[PBE] BaSr2Sn3O9 (P-3m1): theoretical density = 6.405 g/cm3, average distance from each atom to its closest neighbor = 2.221 Å, unit cell dimension a = 5.837 Å, unit-cell edge length c = 7.142 Å, average distance between Ba and its 12 nearest neighbours = 2.938 Å, average distance between Sr and its 12 nearest neighbours = 2.907 Å
[PBEsol] γ-Si3N4 (Fd-3m): theoretical density = 3.979 g/cm3, average distance from each atom to its closest neighbor = 1.811 Å, unit cell dimension a = 7.766 Å, average distance between Si and its 4 nearest neighbours = 1.851 Å; vs observed: density 3.93 g/cm³ (γ, powder, X-ray density, X-ray diffraction), a = 7.8 Å (γ, powder, X-ray diffraction)
[PBE] LaBiAl2O6 (lanthanum bismuth aluminum oxide) (I-42m): theoretical density = 7.461 g/cm3, average distance from each atom to its closest neighbor = 2.037 Å, unit cell dimension a = 5.371 Å, unit-cell edge length c = 7.683 Å, average distance between La and its 12 nearest neighbours = 2.703 Å, average distance between Bi and its 12 nearest neighbours = 2.701 Å
[r2SCAN] Zn3Ag5 (Amm2): theoretical density = 9.509 g/cm3, average distance from each atom to its closest neighbor = 2.788 Å, unit cell dimension a = 4.625 Å, b = 5.744 Å, unit-cell edge length c = 9.668 Å, average distance between Zn and its 12 nearest neighbours = 2.829 Å
[PBEsol] B2SbAs (P-4m2): theoretical density = 5.775 g/cm3, average distance from each atom to its closest neighbor = 2.141 Å, average distance between Sb and its 4 nearest neighbours = 2.228 Å, average distance between As and its 4 nearest neighbours = 2.112 Å
[PBEsol] LaPt5 (P6/mmm): theoretical density = 16.88 g/cm3, average distance from each atom to its closest neighbor = 2.753 Å, unit cell dimension a = 5.380 Å, unit-cell edge length c = 4.374 Å, average distance between Pt and its 6 nearest neighbours = 2.684 Å; vs observed: a = 5.393, c = 4.388 Å
[PBEsol] MgGeO3 (C2/m): theoretical density = 4.425 g/cm3, average distance from each atom to its closest neighbor = 1.805 Å, unit cell dimension a = 12.63 Å, b = 3.037 Å, unit-cell edge length c = 5.795 Å, lattice parameter β (conventional cell) = 101.9 °; vs observed: MgGeO3 (ilmenite, R-3): density 4.97 g/cm³
[r2SCAN] Li2SbAsO6 (R3): theoretical density = 4.923 g/cm3, average distance from each atom to its closest neighbor = 1.896 Å, unit cell dimension a = 5.022 Å, unit-cell edge length c = 14.20 Å, average distance between As and its 6 nearest neighbours = 1.851 Å, average distance between Sb and its 6 nearest neighbours = 1.989 Å
[PBEsol] Ga2AlSbAs2 (C2): theoretical density = 4.923 g/cm3, average distance from each atom to its closest neighbor = 2.490 Å, unit cell dimension a = 5.828 Å, b = 17.41 Å, unit-cell edge length c = 5.825 Å, lattice parameter β (conventional cell) = 90.02 °
[PBEsol] ordered In0.5Ga0.5N (P-4m2): theoretical density = 6.627 g/cm3, average distance from each atom to its closest neighbor = 2.014 Å, average distance between In and its 4 nearest neighbours = 2.140 Å, average distance between Ga and its 4 nearest neighbours = 1.972 Å
[PBEsol] Hf2Zr3SiCN3 (Imm2): theoretical density = 8.963 g/cm3, average distance from each atom to its closest neighbor = 2.275 Å, unit cell dimension a = 3.275 Å, b = 4.769 Å, unit-cell edge length c = 16.91 Å, average distance between C and its 6 nearest neighbours = 2.313 Å
[PBEsol] SiGe2C5 (I-42m): theoretical density = 4.974 g/cm3, average distance from each atom to its closest neighbor = 1.734 Å, unit cell dimension a = 4.275 Å, unit-cell edge length c = 8.526 Å, average distance between Si and its 4 nearest neighbours = 1.940 Å, average distance between C and its 4 nearest neighbours = 1.809 Å
[PBE] Sc2In2Al3GaO12 (R3): theoretical density = 5.218 g/cm3, average distance from each atom to its closest neighbor = 1.952 Å, unit cell dimension a = 5.180 Å, unit-cell edge length c = 27.21 Å, average distance between Al and its 6 nearest neighbours = 1.961 Å, average distance between Ga and its 6 nearest neighbours = 2.034 Å
[PBEsol] Ag6LiInS4 (silver lithium indium sulfide) (I222): theoretical density = 5.496 g/cm3, average distance from each atom to its closest neighbor = 2.412 Å, unit cell dimension a = 7.107 Å, b = 7.808 Å, unit-cell edge length c = 9.770 Å, average distance between Li and its 4 nearest neighbours = 2.436 Å
[PBEsol] ordered SiSe0.5S1.5 (C2): theoretical density = 2.829 g/cm3, average distance from each atom to its closest neighbor = 2.170 Å, unit cell dimension a = 10.27 Å, b = 5.525 Å, unit-cell edge length c = 5.629 Å, lattice parameter β (conventional cell) = 121.8 °
[PBE+D3(BJ)] Ga8Te2Se3S3 (P3m1): theoretical density = 4.823 g/cm3, average distance from each atom to its closest neighbor = 2.454 Å, unit cell dimension a = 3.791 Å, unit-cell edge length c = 31.70 Å, average distance between Se and its 3 nearest neighbours = 2.481 Å, average distance between S and its 3 nearest neighbours = 2.403 Å